Calculated properties

Experiment gives Ba0.5Sr0.5TiO3 (alloy, Pm-3m) an optical gap of 3.2 eV (film, spin-coated at 8000 rpm on Si(100), annealed 850 C, reflectance Tauc plot). the strontium barium titanium oxide SrBaTi2O6 (P4/mmm) was studied in HSE03, where its calculated E_gap equals 3.1 eV.
Within vdW-DF2, the indium bromide InBr3 (R-3) is found to have a calculated E_gap of 2.3 eV.
Cu6Al5 intermetallic (C2/c) (+1% biaxial strain parallel to (001)) was studied in DFT-r2SCAN, where its density of electronic states g(E) within roughly 0.4 eV on either side of the Fermi level equals 0.320 states/eV per atom.
Within PET-OMat-S (machine-learned potential), CaMnO2 (C2/m) (-2.4% biaxial strain in the (001) plane) is found to have a volume of 12 A^3/atom.
Within revPBE, Ge7Si (Amm2) (+6.75% [001]/[100] shear strain) is found to have a lowest zone-centre optic mode frequency (negative when imaginary) of 58.53 cm^-1.
Within DFT-PBEsol, NiAs-type NiBi is found to have a lowest zone-centre optic mode frequency (negative when imaginary) of 96.79 cm^-1.
Y2TaNbO8 (C222) (at 3 GPa) was studied in DFT-PBE, where its lattice parameter along the a axis equals 5.654 angstrom, its unit-cell parameter b equals 10.99 angstrom, its cell parameter along the c axis equals 5.654 angstrom, its calculated density equals 5.478 g/cm³ and its nearest-neighbor distance averaged over all atoms equals 2.012 angstrom.
Experimentally, BP (F-43m) has a volume of 11.68 Å³/atom (diffraction). Within GFN1-xTB (tight binding), BP (Fmm2) is found to have a volume of 16 A^3/atom.
the lutetium scandium manganese phosphide LuScMn12P7 (Pm) was studied in DFT-PBE, where its volume equals 12 A^3/atom.
MoWS2Te2 (P-6m2) (-1.5% biaxial strain in the (0001) plane) was studied in MACE-MPA-0+D3(BJ) (machine-learned potential), where its elastic strain energy equals 5.067 meV per atom and its half-trace of the in-plane stress tensor (compression negative) equals -2.686 GPa.
Experimentally, LaAs (Fm-3m) has a volume of 29.09 Å³/atom (diffraction). Within DFT-PBEsol, the lanthanum arsenide LaAs (P63/mmc) (initial structure: wurtzite) is found to have a volume of 35 A^3/atom.
Experiment gives CdGa2S4 (I-4) an electron mass of 0.19 m_e (single crystal, in the basal plane, 10 K, analysis of measured exciton spectra). the cadmium gallium sulfide CdGa2S4 (Fd-3m) was studied in DFT-PBEsol, where its effective mass of electrons equals 0.11 m₀.
In the lab, unstrained SiC (cubic, F-43m) shows a smallest direct gap of 6.0 eV (300 K). 14H-SiC (+0.75% biaxial strain parallel to (10-10)) was studied in PBE+D3, where its calculated direct band gap equals 2.899 eV.
Experiment gives unstrained Ag (Fm-3m) a volume of 16.87 Å³/atom (diffraction). Ag (C2/m) (+2.4% biaxial strain parallel to (001)) was studied in SCC-DFTB (tight binding), where its volume equals 19 A^3/atom.
Within DFT-PBEsol, the tin carbide Sn3C (P-3m1) (remark: doubtful: it includes the strain energy of another functional's geometry) is found to have a formation energy per atom of 0.7 eV atom⁻¹.
Within B3LYP, Al4PAs2Sb (R3m) (+1% uniaxial strain along [0001]) is found to have a calculated direct band gap of 1.924 eV.
Within PET-OMAD-S (machine-learned potential), Cd3ZnS4 (P3m1) is found to have a formation energy per atom of -0.7 eV atom⁻¹.
Pb6SeTe5 (P-3m1) (+1% uniaxial strain along [11-20]) was studied in DFT-PBEsol (remark: doubtful), where its effective mass of electrons equals 0.12 m₀.
Within DFT-PBEsol, Li4Mn4PAs3 (Amm2) is found to have a volume of 14 A^3/atom.
the strontium tin titanium oxide Sr2SnTiO6 (P4/mmm) (initially P4mm) was studied in SevenNet-l3i5 (machine-learned potential), where its energy relative to the P4/mmm phase equals 0.00 meV per atom.
the indium gallium aluminum nitride InGa3Al2N6 (P3m1) (-1.2% biaxial strain parallel to (0001)) was studied in DFT-PBE, where its effective mass of electrons equals 0.20 m₀.
When W2C (hexagonal) is measured, the formation enthalpy is -26.4 kJ/mol (298 K). Within PW91, the tungsten carbide W2C (Pnnm) (remark: doubtful: it includes the strain energy of another functional's geometry) is found to have a formation energy per atom of -0.1 eV atom⁻¹.
Within vdW-DF-cx, WMo2N3 (P-3m1) (+0.8% biaxial strain in the (0001) plane) is found to have a density of electronic states g(E) within roughly 0.4 eV on either side of the Fermi level of 0.465 states/eV per atom.
Within DFT-PBEsol, a 2D sheet of hafnium tin sulfide HfSnS4 (uniaxial strain ε_xx = +1.5%, x ∥ shortest lattice vector) is found to have an electron affinity of 6.2 eV.
CdHF (F-43m) was studied in DFT-PBEsol, where its ε_s equals 21.
the magnesium zirconium hydride MgZrH3 (Cmcm) was studied in DFT-PBE, where its density of electronic states g(E) within roughly 0.2 eV on either side of the Fermi level equals 0.264 states/eV per atom.
Cd4Mn2Se3Te3 (Pm) (-2.4% biaxial strain parallel to (001)) was studied in RPBE, where its magnetic moment equals 0.8 μ_B/atom.
Bi2O2Se (I4/mmm) (-1.6% biaxial strain in the (001) plane) was studied in DFT-PBEsol (remark: without LO-TO splitting), where its top zone-centre optical mode equals 454 cm^-1.
Within DFT-PBE, MnFePtPd intermetallic (Pmmm) (at 2.5 GPa) is found to have a density of electronic states g(E) within roughly 0.4 eV on either side of the Fermi level of 0.791 states/eV per atom and a largest local spin magnetic moment μ_spin of 3.408 μ_B.
MnVCS (P3m1) ((0001)-plane biaxial strain: +2.4%, cell clamped out of plane) was studied in PET-OMat-S (machine-learned potential), where its elastic strain energy equals 15.46 meV per atom and its half-trace of the in-plane stress tensor (compression negative) equals 8.742 GPa.
Within DFT-r2SCAN, orthorhombic tridymite (SiO2) (C2221) (+1.6% uniaxial strain along [100], other dimensions held) is found to have an elastic strain energy of 0.791 meV per atom and a uniaxial stress (+ tensile, − compressive) of 1.077 GPa.
Within DFT-HSE06, the magnesium lanthanum lutetium oxide MgLaLuO4 (I4mm) is found to have a calculated direct band gap of 4.490 eV.